DFT results

Crystal, Space group, System, Theory, Result, experiment
cubic GeSe, -, -, PBE, longitudinal speed of sound in a polycrystal 4.574 km/s; transverse speed of sound in a polycrystal 2.799 km/s; elastic Debye temperature 324.0 K, -
Au4Ag5Sn3, P3m1, -, PET-OMat-S (machine-learned potential), volume 20 Å³/atom, -
KO4Cl, F-43m, at 3 GPa, PBE, volume 16 Å³/atom, KO4Cl (F-43m) at ambient pressure: volume 17.37 Å³/atom (diffraction)
anti-NiAs-type NbN, -, -, MS2, volume 11 Å³/atom, volume 10.55 Å³/atom (diffraction)
Cd3ZnO4, C2/m, -, PBE, volume 13 Å³/atom, -
Sr2HfSnO6, Fm-3m, -, rVV10, electron effective mass 0.35 m_e, -
CuO, P42/mmc, -, AM05, density of states within about 0.2 eV of the Fermi level 0.539 states/eV per atom; mean Fermi velocity 3.047 10⁵ m/s, -
HgSe2, Pa-3, on the lattice of ZnSe2, PBE, mean distance to the nearest neighbour 2.449 Å; mean distance from the Hg site to its 6 nearest neighbours 2.683 Å, -